crystal	space group	system	measured	method	remark	result
RuCo	Cmmm	-	-	DFT-PBE	-	calculated band gap 0.0 eV
CuCdPb2O4	P4mm	-	-	r²SCAN+rVV10	-	density of states within about 0.2 eV of the Fermi level 0.230 states/eV per atom
NbSe2	-	atomically thin sheet	-	CHGNet 0.3.0 (machine-learned potential)	without LO-TO splitting	top optical phonon 210 cm⁻¹
LaAs	P6_3/mmc	initial structure: wurtzite	-	HSE06+D3(BJ)+SOC	-	calculated smallest direct gap 0.840 eV
Ce2Zn17	R-3m	-	band gap = 0 eV (a metal, no gap)	DFT-r2SCAN	-	calculated band gap 0.0 eV
HfZrO4	P-4m2	+1.6% uniaxial strain along [110], other dimensions held	-	DFT-PBEsol	without LO-TO splitting	top optical phonon 643 cm⁻¹
L12 VPt3	-	-	volume = 14.59 Å³/atom (diffraction)	DFT-r2SCAN	-	volume 15 Å³ per atom
wurtzite InAs	P63mc	-	InAs (F-43m): Poisson's ratio = 0.3, Knoop hardness = 380 kgf/mm² (25 g load, orientation-dependent), longitudinal speed of sound = 4.28 km/s, transverse speed of sound = 2.35 km/s; InAs (sphalerite, F-43m): Debye temperature = 249 K	DFT-PBE	doubtful	elastic constant C44 20.00 GPa; Poisson's ratio (Hill average) 0.297; Vickers hardness (empirical estimate) 3.474 GPa; longitudinal speed of sound in a polycrystal 3.863 km/s; transverse speed of sound in a polycrystal 2.075 km/s; elastic Debye temperature 223.3 K
Hf2CN	P4/mmm	-2.4% biaxial strain parallel to (001), zero out-of-plane strain	-	DFT-PBE	without LO-TO splitting	top optical phonon 599 cm⁻¹
NaCl-type InTe	-	under 2 GPa	-	DFT-r2SCAN	without LO-TO splitting	top optical phonon 94 cm⁻¹
ordered Si0.5Sn0.5	Fm-3m	-	-	DFT-PBEsol	doubtful: it includes the strain energy of another functional's geometry	energy of formation 0.3 eV per atom
RbZn4As3	P4/mmm	-	-	DFT-r2SCAN	-	energy of formation -0.4 eV per atom
CdCu3SnSiO8	R3m	-	-	DFT-PBEsol	-	elastic constant C44 39.30 GPa; largest spin moment on one atom 0.601 μB; Poisson's ratio (Hill average) 0.397; longitudinal speed of sound in a polycrystal 5.482 km/s; transverse speed of sound in a polycrystal 2.268 km/s; elastic Debye temperature 341.5 K
ScPb2BiS6	Fm-3m	-	-	DFT-PBEsol	-	volume 25 Å³ per atom
HfZr2O6	P-3m1	-	-	WC	doubtful: it includes the strain energy of another functional's geometry	energy of formation -3.6 eV per atom
CrSe2	P6_3/mmc	+2% isotropic strain within the (0001) plane	-	DFT (LDA)	-	lowest optical phonon at the zone centre (negative if imaginary) 26.48 cm⁻¹